First-principles data

monoclinic GeBr₄ (P2₁/c, #14) / r2SCAN+D4 / net magnetization: 0.00 μ_B/atom
orthorhombic SrCrSb (Pnma, #62) / r2SCAN / net magnetization: 0.00 μ_B/atom
monoclinic RbGaTe₂ (C2/c, #15) / r2SCAN+rVV10 / net magnetization: 0.00 μ_B/atom
tetragonal Rb₂FeCl₄ (I4/mmm, #139) / r2SCAN+U+rVV10 / net magnetization: 0.00 μ_B/atom
VH2P3O10 (P21/c) / r2SCAN+U (remark: the magnetic order is undecided) / net magnetization: 0.12 μ_B/atom
NH3S2O2 (Cm) / r2SCAN+D4 / net magnetization: 0.00 μ_B/atom
CsReBr2Cl2 (C2/c) / r2SCAN+rVV10 / net magnetization: 0.00 μ_B/atom
vacancy-ordered double perovskite Cs₂WCl₆ (Fm-3m, #225) / r2SCAN+U+rVV10 / net magnetization: 0.00 μ_B/atom
orthorhombic Lu₂Ru₃Si₅ (Ibam, #72) / r2SCAN / net magnetization: 0.00 μ_B/atom
tetragonal SrLa₂Al₂O₇ (I4mm, #107) / r2SCAN / net magnetization: 0.00 μ_B/atom
monoclinic Ti₂SeBr₄ (C2/m, #12) / r2SCAN+U+rVV10 / net magnetization: 0.00 μ_B/atom
Ba2Fe2O5 (Cmcm) / r2SCAN+U / net magnetization: 0.00 μ_B/atom
orthorhombic HgIBr (Pmn2₁, #31) / r2SCAN+D4 / net magnetization: 0.00 μ_B/atom
tetragonal TlTaN₂ (I-42d, #122) / r2SCAN+rVV10 / net magnetization: 0.00 μ_B/atom
chalcopyrite LiInSe₂ / PBE / net magnetization: 0.00 μ_B/atom
tetragonal RbSn₂Br₅ (I4/mcm, #140) / HSEsol / net magnetization: 0.00 μ_B/atom
2H-CuFeO₂ (P6₃/mmc, #194) / PBE / net magnetization: 0.00 μ_B/atom; vs measured: CuFeO2 (delafossite, rhombohedral, R-3m): saturation moment per atom = 1.25 μB (powder, in a saturating field, 8 K, pulsed-field magnetization)
BiAs3 (R-3m) / r2SCAN+rVV10 / net magnetization: 0.00 μ_B/atom
NaCl-type BaSe / r2SCAN+rVV10 / net magnetization: 0.00 μ_B/atom
orthorhombic TiMoTe₄ (Pmma, #51) / r2SCAN+rVV10 / net magnetization: 0.00 μ_B/atom
orthorhombic Ba₂Tb₂(CN₂)₅ (Cmcm, #63) / r2SCAN+rVV10 (remark: 4f moments left out) / net magnetization: 0.00 μ_B/atom
cubic Ce₃SiCl₃ (Pm-3m, #221) / r2SCAN / net magnetization: 0.17 μ_B/atom
H2Si2CO3 (C2) / HSE06 / net magnetization: 0.00 μ_B/atom
hexagonal CsTaSe₃ (P6₃/mmc, #194) / r2SCAN+rVV10 / net magnetization: 0.00 μ_B/atom